First-principles data

The (110) surface of B2 AgSc (Pm-3m) (7.2 Å film) was studied in GGA-PBEsol, where its calculated E_gap equals 0.00 eV.
SnPb3Te4 (No. 221) was studied in GGA-PBE, where its calculated E_gap equals 0.19 eV.
FeNbSe4 (No. 8) was studied in PBE+D3(BJ), where its calculated E_gap equals 0.00 eV.
Within WC, a 2D slab of 3R-GaSe (3 layers) is found to have a calculated E_gap of 1.15 eV. Measurements on GaSe (R3m) find a band gap of 3.5 eV (film, doped, 1 layer, 77 K, Scanning tunnelling spectroscopy).